KNiGa2(PO4)3·2H2O (C2/c): theory against experiment

### Volume
| source | value | notes |
|---|---|---|
| r2SCAN+U | 11.31 Å³/atom | calculated |
| experiment | 11.28 Å³/atom | 150 K, diffraction |